Simulation summary

DFT (PBEsol) gives ordered KTa0.5Nb0.5O3 in #123 (at 15 GPa) a computed min. direct gap of 2.038 eV. DFT (PBEsol) gives intermetallic In2Cu in #225 (at 20 GPa) a volume of 17 Å^3/atom. SevenNet-0 (machine-learned potential) gives YAl3 (yttrium trialuminide) in #221 (on the lattice of YPt3) a bulk modulus of 120 GPa. HSE06@PBE gives La2YAl3O9 in Cmmm (+3.6% biaxial strain in the (001) plane, other dimensions held) a computed min. direct gap of 4.937 eV. DFT (PBE) predicts that cubic double perovskite barium iron molybdate (at 4.5 GPa) has a volume of 13 Å^3/atom. Experiment gives Ba2FeMoO6 (Fm-3m) at ambient pressure a volume of 13.13 Å³/atom (diffraction). DFT (PBEsol) predicts that SrSc2HfO6 in R32 has a volume of 12 Å^3/atom. DFT (PBE) gives Mn6GeSi in P4/mmm (remark: not the ground state) an enthalpy of formation of -0.1 eV per atom. vdW-DF-C09 predicts that intermetallic MgAg2Al in #225 has a density of electronic states g(E) within roughly 0.2 eV on either side of the Fermi level of 0.205 states/eV per atom, an average Fermi velocity of 13.53 10⁵ m/s, a modulus of rigidity (Hill average) of 37.60 GPa, a polycrystalline Young's modulus (Hill) of 99.27 GPa, an elastic stiffness constant C11 of 111.8 GPa and an elastic stiffness constant C12 of 81.99 GPa. AM05 gives indium aluminum arsenide (InAl5As6) in #156 (+2.4% shear strain between [1-100] and [11-20]) a computed band gap of 1.0 eV. DFT (PBEsol) predicts that NaZn2Ge2 in I4/mmm (+1% uniaxial strain along [001]) has a volume of 19 Å^3/atom. EAM (force field) predicts that B2 PdTi (remark: without LO-TO splitting) has a highest-frequency Γ mode without LO–TO splitting of 227 cm^-1. LDA+U gives lithium lanthanum titanium oxide (LiLaTi2O6) in #25 a computed band gap of 2.3 eV.